First-principles data

coesite (silicon dioxide) (C2/c, #15) | non-SCC DFTB (tight binding) (remark: without LO-TO splitting) | ω_max(Γ): 1254 1/cm [expt.: SiO2 (P42/mnm): highest zone-centre phonon 966.2 cm⁻¹ (Raman)]
ordered Hf0.25Ti0.75O2 (Cmmm, #65), (001) plane strained biaxially by +0.5% | DFT-PBEsol (remark: without LO-TO splitting) | ω_max(Γ): 789 1/cm
Y2PtZn (P4/mmm, #123), (001) biaxial strain, ε∥ = +1%, ε⊥ = 0 | DFT-PBEsol (remark: without LO-TO splitting) | ω_max(Γ): 186 1/cm
PtNiSi2 (Pmc21, #26), at 10 GPa | DFT (r2SCAN) (remark: without LO-TO splitting) | ω_max(Γ): 435 1/cm
zinc-blende gallium(III) arsenide (F-43m, #216) | PBE+D3(BJ) (remark: without LO-TO splitting) | ω_max(Γ): 268 1/cm [expt.: highest zone-centre phonon 268.2 cm⁻¹ (far-infrared ellipsometry)]
In6P5As (C222, #21), (001) plane strained biaxially by -0.8% | PET-MAD-S 1.6 (machine-learned potential) (remark: without LO-TO splitting) | ω_max(Γ): 327 1/cm
LaYTi2S6 (Fm-3m) | SevenNet-0 (machine-learned potential) (remark: without LO-TO splitting) | ω_max(Γ): 522 1/cm
TaSiC2 (P3m1, #156) | PET-OMat-S (machine-learned potential) (remark: without LO-TO splitting) | ω_max(Γ): 766 1/cm
AgCoO2 (silver cobalt oxide) (R-3m, #166), sheared by +4.5% between the [0001] and [11-20] axes | DFT-PBEsol (remark: without LO-TO splitting) | ω_max(Γ): 624 1/cm
hcp Re (P63/mmc), +0.75% biaxial strain in the (0001) plane | EAM (force field) (remark: without LO-TO splitting) | ω_max(Γ): 249 1/cm
Ru2CSi (P21, #4) | MACE-MPA-0 (machine-learned potential) (remark: without LO-TO splitting) | ω_max(Γ): 515 1/cm
zinc-blende CdS (F-43m) | DFT-PBE (remark: without LO-TO splitting) | ω_max(Γ): 217 1/cm [expt.: CdS (F-43m): highest zone-centre phonon 246 cm⁻¹ (film, 4.1 nm, 100 K, in situ resonant Raman)]
NiAs-type titanium monoantimonide | PET-OMat-S (machine-learned potential) (remark: without LO-TO splitting) | ω_max(Γ): 237 1/cm
BAl5As6 (Pmm2, #25) | GFN1-xTB (tight binding) (remark: without LO-TO splitting) | ω_max(Γ): 556 1/cm
Rh2S3 (rhodium sesquisulfide) (R-3c, #167), at 3 GPa | MACE-MPA-0 (machine-learned potential) (remark: without LO-TO splitting) | ω_max(Γ): 322 1/cm
ordered Ge0.75Si0.25 (P-6m2, #187), uniaxial ε_[0001] = +2%, ε⊥ = 0 | DFT-PBEsol (remark: without LO-TO splitting) | ω_max(Γ): 436 1/cm